PBEsol0 run on Hg1 Pb5 Se3 Te3 in P3m1, #156 (remark: doubtful: the step to a band edge, which was taken from another method's bands, may not hold here) finished: theoretical band gap = 1.12 eV
mBEEF run on Co1 Ge2 in I4/mcm, #140 finished: theoretical band gap = 0.00 eV; vs experimental value: Co1 Ge2 (phase not stated): band gap = 0 eV (metallic, no gap)
HSE06 run on O2 Pd1 Rb2 in Cmc2_1, #36 finished: theoretical band gap = 3.07 eV
HSE06+D3(BJ) run on TaBTe in R-3m finished: theoretical band gap = 0.00 eV
GW (G0W0@r²SCAN) run on BaCN2 in R-3m, +1% biaxial strain in the (0001) plane, other dimensions held finished: theoretical band gap = 4.61 eV
optB86b-vdW run on Pb7Si3 in R3m finished: theoretical band gap = 0.00 eV
BEEF-vdW run on H2 I4 K1 Rb1 in I422, #97 finished: theoretical band gap = 3.80 eV
HSE06+D3(BJ) run on dehydroxylated pyrophyllite (Al2Si4O11), uniaxially strained by +1.5% along [010], zero transverse strain finished: theoretical band gap = 6.14 eV
HSE06 run on Al1 C1 Hf2 in R3m, #160 finished: theoretical band gap = 0.00 eV
DD-r²SCANH run on Cd1 Cu2 S4 Si1 in Pmn2_1, #31 finished: theoretical band gap = 2.55 eV; vs experimental value: band gap = 2.45 eV (orthorhombic)
MS0 run on Mo1 Ta3 W2 in P3m1, #156 finished: theoretical band gap = 0.00 eV
HSE06 run on ordered PbSe0.5Te0.5 in Pmm2, #25, [010] axis strained uniaxially by +1.6% finished: theoretical band gap = 0.83 eV; vs experimental value: unstrained PbSe0.5Te0.5 (alloy, Fm-3m): band gap = 0.3 eV (300 K, optical gap)